- zinkosite (ZnSO4): hybrid DFT (HSE06) calculated energy band gap 6.2 eV
- LiTbO2 (Pnma): hybrid DFT (HSE06) (remark: 4f levels left out) calculated energy band gap 6.2 eV
- Pd4Cu (I4/mmm): DFT (r2SCAN) mass per unit volume 11.38 g cm⁻³, energy relative to competing phases 4 meV atom⁻¹, cohesive energy 4.10 eV atom⁻¹, electronic DOS g(EF) 1.29 per eV per atom
- Ba2LuBiO6 (R-3): r²SCAN0 calculated smallest direct gap 5.02 eV, mass per unit volume 8.24 g cm⁻³, energy relative to competing phases -106 meV atom⁻¹
- RbMnIO6 (P312): Boltzmann equation in r²SCAN+U (remark: without scattering by spins) lattice thermal conductivity anisotropy κ_max/κ_min at room temperature (r2SCAN+U, BTE) 6.95, κ_lat along the lowest-conductivity axis (T = 300 K, BTE, r²SCAN+U) 1.34 W/m-K, average lattice thermal conductivity at room temperature from the Boltzmann transport equation with r2SCAN+U 6.65 W/m-K
- Ta2Te (P4/nmm): r²SCAN+rVV10 heat of formation -0.3 eV atom⁻¹
- Ag2CdSnTe4 (I-42m): r²SCAN+rVV10 shear elastic modulus 13 GPa, Young's modulus 35 GPa
- ScHf2N3 (P-3m1): r²SCAN+rVV10 shear elastic modulus 187 GPa, Young's modulus 452 GPa
- Ag2B2Te3Se (C2): DFT (r2SCAN) calculated smallest direct gap 1.32 eV
- SrSn3O4 (P-62c): DFT (r2SCAN) mass per unit volume 5.80 g cm⁻³, energy relative to competing phases 72 meV atom⁻¹, cohesive energy 4.70 eV atom⁻¹
- Bi2WO6 (Aea2): r²SCAN+rVV10 atomic volume 14 Å³/atom; vs experimental value: Bi2WO6 (Pca21): volume 13.55 Å³/atom (diffraction)
- chalcopyrite CuInS2 (I-42d), temperature: 300: DFT (r2SCAN) phonon thermal conductivity along the c axis at room temperature from r2SCAN Boltzmann transport calculations 9.65 W/m-K; vs experimental value: thermal conductivity 0.037 W/(cm K) (chalcopyrite)
- ferroelectric NaNO2: DFT (r2SCAN) high-frequency dielectric constant ε∞ 2.19, lowest zone-centre optical mode frequency 138 cm⁻¹, highest Γ-point phonon frequency including LO–TO splitting 1385 cm⁻¹, average frequency of the IR-active modes 198 cm⁻¹
- LiGaTeS (I212121): DFT (r2SCAN) heat of formation -0.9 eV atom⁻¹
- Ca2N (R-3m): phonons alone in r²SCAN, at 300 K conduction-electron mean free path at room temperature calculated with r2SCAN plus any correction for spin-orbit interaction 34.2 nm, phonon-limited electrical resistivity at room temperature (r2SCAN, including any spin-orbit correction) 9.82 micro-ohm cm
- MgSnO3 (Pna2_1): hybrid DFT (HSE06) calculated energy band gap 4.1 eV; vs experimental value: MgSnO3 (phase not stated): optical gap 3.38 eV (film, direct allowed, spray-deposited from 1:1 Mg:Sn solution, annealed at 500 C, Tauc plot)